First-principles data

We ran r2SCAN on NaAgCl2 [#123] (remark: doubtful: it includes the strain energy of another functional's geometry) and found that its formation energy is -1.36 eV/atom. When Li2AgF5 [Cmcm] is calculated with PBE, the formation energy is -1.98 eV/atom. When tetragonal strontium hafnate [#140] is calculated with SevenNet-l3i5+D3(BJ) (machine-learned potential), the formation energy is -3.49 eV/atom. Experiment gives SrHfO3 (Pnma) a formation enthalpy of -1784 kJ/mol, or -3.697 eV/atom (298 K, Kubaschewski's thermochemical tables). When SnSi3C2Ge2 [#156] is calculated with r2SCAN, the formation energy is 0.37 eV/atom. We ran r2SCAN on Pd2Pt4Ge3 [Amm2] and found that its formation energy is -0.46 eV/atom. When MoPtNi [Imm2] is calculated with LDA (remark: doubtful: it includes the strain energy of another functional's geometry), the formation energy is -0.27 eV/atom. When ordered W0.5Mo0.5 [#65] is calculated with PET-OMAD-S (machine-learned potential), the formation energy is 0.00 eV/atom. When GeBi2Se2Te2 [#166] is calculated with optB88-vdW, the formation energy is -0.07 eV/atom.